Calculated properties

hexagonal diamond Si (space group P63/mmc) | PET-MAD-S 1.6 (machine-learned potential) (remark: without LO-TO splitting) | maximum zone-center phonon frequency (no LO-TO splitting) 508 cm^-1 [expt.: highest zone-centre phonon = 516 cm⁻¹ (4-layer polytype, powder, Raman at room temperature)]
ordered In<sub>0.75</sub>Al<sub>0.25</sub>Sb (space group P-43m, #215) | DFT-PBEsol | estimated Vickers hardness (empirical correlation) 3.376 GPa | longitudinal acoustic velocity (polycrystalline average) 3.736 km s⁻¹ | polycrystalline transverse sound velocity 2.041 km s⁻¹ | θ<sub>D</sub> from the mean sound velocity 210.8 K